monoclinic CoTi2Se4 (C2/m)
functional: SevenNet-0 (machine-learned potential)
volume: 18.4 Å³ per atom

triclinic InSeO3F (P-1)
functional: HSE06
computed smallest direct gap: 5.285 eV

Pb8Mg2Te5SSe4 (Amm2)
functional: r2SCANh
computed band gap: 0.98 eV

tetragonal Sr2AlNbO6 (I4/m), neutral oxygen monovacancy (site 1 of 2), supercell of 40 atoms
functional: LDA
computed widest gap near the Fermi level: 2.599 eV
computed gap between filled and empty levels: 0.346 eV

tetragonal Ca6ZnAl(100) slab (I4/mmm), 10.5-Å-thick slab
functional: WC
work function: 1.94 eV

HfS2 (R-3m)
functional: rVV10
mean electron effective mass: 0.54 electron masses

antifluorite Li2O, nickel-on-lithium substitution, substituted fraction x = 1/32
functional: PBEsol+DMFT
largest lasting moment of a d shell in the paramagnet: 0.964 μB
largest instantaneous moment of a d shell: 1.014 μB

tetragonal Pt5Zn4Ga(101) slab (P4/mmm), 5.6-Å-thick slab
functional: vdW-DF2
remark: doubtful: it includes the strain energy of another functional's geometry
surface energy: 0.70 J/m²

monoclinic CaSb2O4 (C2/m), neutral oxygen monovacancy (site 4 of 4), supercell of 28 atoms
functional: r2SCAN
computed widest gap near the Fermi level: 0.979 eV
computed gap between filled and empty levels: 0.979 eV

monoclinic Y3Te2S2(001) slab (C2/m), 21.5-Å-thick slab
functional: HSEsol
density of states within about 0.2 eV of the Fermi level: 0.236 states/eV per atom

monoclinic Sc3SnS2 (C2/m)
functional: r2SCAN
density: 4.434 g/cm³
mean distance to the nearest neighbour: 2.645 Å
mean distance from Sn to its 6 nearest neighbours: 3.011 Å

hexagonal Ni3Si (P63/mmc), platinum-on-nickel substitution, substituted fraction x = 1/18
functional: HSE06
substitution energy: -0.12 eV

monoclinic Ti5Ta3C4 (Cm), neutral tantalum monovacancy (site 1 of 3), 24 atoms per supercell, pure elements as reference
functional: mBEEF
remark: doubtful: it includes the strain energy of another functional's geometry
formation energy: 3.91 eV

TaPd7 (C2/m), neutral Pd vacancy (next to 10 Pd and 2 Ta), 32-atom cell, Pd-rich
functional: r2SCAN+SOC
remark: doubtful: it includes the strain energy of another functional's geometry
formation energy: 1.91 eV

MgAgSb (I-4c2), Bi substituting for Sb, 1 in 8
functional: PBEsol
density of states within about 0.4 eV of the Fermi level: 0.133 states/eV per atom

orthorhombic ZrMoGe(010) slab (Pnma), 7.1-Å-thick slab
functional: TM
work function: 3.92 eV

cubic ordered Mg0.75Cd1.25Si (P-43m)
functional: HSE06
density of states within about 0.4 eV of the Fermi level: 0.093 states/eV per atom

monoclinic Sr6SeTe5 (C2/m)
functional: MACE-MPA-0 (machine-learned potential)
bulk modulus: 35 GPa

orthorhombic Ta5Nb6Pd (Immm)
functional: PBEsol
computed band gap: 0.00 eV

tetragonal AgAlTe2 (I-42d), titanium-on-aluminum substitution, Ti doping level: 10%
functional: DD-r2SCANH
computed widest gap near the Fermi level: 2.010 eV
computed gap between filled and empty levels: 2.010 eV
net spin moment of the cell: 1 μB
largest spin moment on one atom: 0.952 μB
measured: undoped AgAlTe2 (I-42d): band gap = 2.27 eV (300 K, room-temperature measurement quoted from Tell et al.)

PbS (P21/m), (010) surface, 6.0 Å film
functional: WC
electron affinity: 3.99 eV
measured: PbS (Fm-3m): electron affinity = 4.6 eV (300 K)

tetragonal W8Ru(100) slab (I4/mmm), 9.4-Å-thick slab
functional: HSE06
density of states within about 0.2 eV of the Fermi level: 0.647 states/eV per atom

triclinic ordered Al0.5In1.5Se5 (P1)
functional: rev-vdW-DF2
hole mass (harmonic mean over directions): 1.181 m_e
energy of mixing from In2Se5 and Al2Se5 in the Cc structure: 7.965 meV/atom

tetragonal Zr2Ag3 (P4/nmm)
functional: PET-OMat-S (machine-learned potential)
elastic constant C44: 59.99 GPa
Poisson's ratio (Hill average): 0.331